formula	symmetry	case	observed	theory	result
B1 NaBr	-	-	volume = 26.64 Å³/atom (diffraction)	PBEsol	volume 26.1 Å³/atom
B1 TiC	-	-	shear modulus = 186 GPa (face centered cubic), Young's modulus = 450 GPa (fcc), C11 = 513 GPa (halite, single crystal), C12 = 113 GPa (NaCl structure), C44 = 178 GPa (halite, single crystal)	r2SCAN	density of states N(E) averaged over approximately EF ± 0.2 eV 0.130 states/eV per atom; arithmetic mean of the Voigt and Reuss shear moduli 194.1 GPa; Hill Young's modulus EH 467.5 GPa; elastic constant C11 532.7 GPa; elastic constant C12 129.1 GPa; elastic constant C44 189.1 GPa
SnAuLa	P6_3mc	-	-	vdW-DF-C09	volume 25.4 Å³/atom
rock-salt CaO	Fm-3m	-	smallest direct gap = 6.88 eV (NaCl type, single crystal, 2 K, direct gap at X point)	HSE06@PBE	calculated minimum direct band gap 6.020 eV
C54-TiSi2	-	-0.75% uniaxial strain along [010]	-	PBE	density of states N(E) averaged over approximately EF ± 0.2 eV 0.371 states/eV per atom; E(ε) − E(0) 0.844 meV/atom; uniaxial stress (tension positive) -2.416 GPa
hexagonal ZnS	-	started as wurtzite	volume = 19.81 Å³/atom (diffraction)	MS2	volume 19.6 Å³/atom
Al2AgTi	P-6m2	-	-	PBEsol	unit-cell edge length a 2.886 Å; cell length c 8.904 Å; calculated density 5.421 g/cm3; mean nearest-neighbour (NN) spacing 2.776 Å
InCuAu	F-43m	-	-	PET-MAD-S 1.6 (machine-learned potential)	formation energy from the elements 0.01 eV per atom
ordered Zr0.25Ti0.75N	P4/mmm	-	-	PET-MAD-S 1.6 (machine-learned potential)	formation energy from the elements -1.94 eV per atom
NbTiCN	R3m	-	-	PBE	density of states N(E) averaged over approximately EF ± 0.2 eV 0.340 states/eV per atom; average electron speed at the Fermi level 6.423 10⁵ m/s
2H-NbLiS2	-	-1.5% uniaxial strain along [0001]	-	PET-MAD-S 1.6 (machine-learned potential)	isotropic average of the lattice thermal conductivity tensor at room temperature 16.02 W/(m K); phonon thermal conductivity κph in the plane normal to c at room temperature 21.81 W/(m K); lattice thermal conductivity parallel to c (300 K) 4.450 W/(m K); orientation-averaged phonon thermal conductivity at room temperature for isotopically pure material 16.30 W/(m K)
low quartz (SiO2)	-	+0.5% biaxial strain in the (0001) plane	-	PBE	E(ε) − E(0) 0.112 meV/atom; average in-plane stress (σxx + σyy)/2 (tensile > 0) 0.386 GPa